{"compound": "Rb2AuI", "space_group": "R-3m", "method": "revM11", "computed band-gap energy [eV]": 7.39}
{"compound": "ordered AlP0.4As0.6", "space_group": "I-4m2", "system": "under 1.5 GPa pressure", "method": "r2SCAN+D4", "softest optical mode frequency at q = 0 (negative if unstable) [cm^-1]": 81.09, "ε∞ (isotropic average)": 7.782, "n_avg (long-wavelength limit, mean over directions)": 2.790}
{"compound": "scheelite-type ZrGeO4", "system": "(100) in-plane biaxial strain of -0.8%", "method": "hybrid DFT (HSE06)", "remark": "without LO-TO splitting", "highest optical phonon frequency at Γ [cm^-1]": 815, "observed": "unstrained ZrGeO4 (I41/a): highest zone-centre phonon 802 cm⁻¹ (powder, Raman spectroscopy)"}
{"compound": "In2Ti2O7", "space_group": "C2/m", "method": "hybrid DFT (HSE06)", "softest optical mode frequency at q = 0 (negative if unstable) [cm^-1]": 114.5}